DFT results

formula  symmetry  system  method  remark  result  observed
Ru3LaB2  No. 191  -  PBEsol+DMFT  -  long-time d-shell moment in the paramagnet (maximum over sites) 0.118 μB; largest instantaneous d-shell magnetic moment 1.513 μB; quasiparticle mass enhancement factor m*/mb 1.191  -
InScS2  No. 194  -  hybrid DFT (HSE06)  -  theoretical band gap 0.94 eV  -
CrCu4Te3Se  No. 8  -  MACE-MPA-0 (machine-learned potential)  without LO-TO splitting  highest-frequency Γ mode without LO–TO splitting 235 cm^-1  -
Sn2MnZr4Hf2  No. 38  -  WC  -  electronic density of states near the Fermi level (within about 0.2 eV) 1.003 states/eV per atom  -
NbNi2Al5  I4/mmm  -  MACE-MPA-0 (machine-learned potential)  -  average volume per atom 13.8 Å³ per atom  -
MnCu2GeS4  No. 121  (001) in-plane biaxial strain of +2%  PBEsol+DMFT  -  theoretical band gap 1.24 eV  unstrained MnCu2GeS4 (Pmn21): band gap = 2.21 eV
IrMg3O6  No. 148  (0001) in-plane biaxial strain of +2%  AM05  -  electronic density of states near the Fermi level (within about 0.4 eV) 0.623 states/eV per atom; energy difference ΔE with respect to the unstrained lattice 5.691 meV/atom; avg. in-plane stress (+ = tension) 4.304 GPa  -
VCuCd2  P4/mmm  on the lattice of VCuGa2  LDA (VWN)  -  net magnetization 0.00 μ_B/atom  -
InK2CsBr4  No. 139  under 4 GPa pressure  r2SCAN-L  -  average volume per atom 33.3 Å³ per atom  -
Sn2MgSrSe4  No. 65  -  DFT (LDA)  -  ΔEf -1.04 eV/atom  -
Bi3SnGaZn  No. 44  -  hybrid DFT (HSE06)  -  theoretical band gap 0.00 eV  -
Ni5Pu  No. 191  (0001) in-plane biaxial strain of +0.5%  DFT (LDA)  -  average volume per atom 12.6 Å³ per atom  unstrained Ni5Pu (P6/mmm): volume = 13.62 Å³/atom (diffraction)